Formula & Symmetry & System & Theory & Cell volume per atom [Å^3/atom] & observed \\
\hline
Hf$_{2}$SeS & Imma & - & HSE & 18.6 & - \\
wurtzite indium arsenide & P6$_{3}$mc & -4.5% (0001) biaxial strain & r²SCAN+D4 & 26.4 & unstrained InAs (F-43m): volume 27.79 Å³/atom (diffraction) \\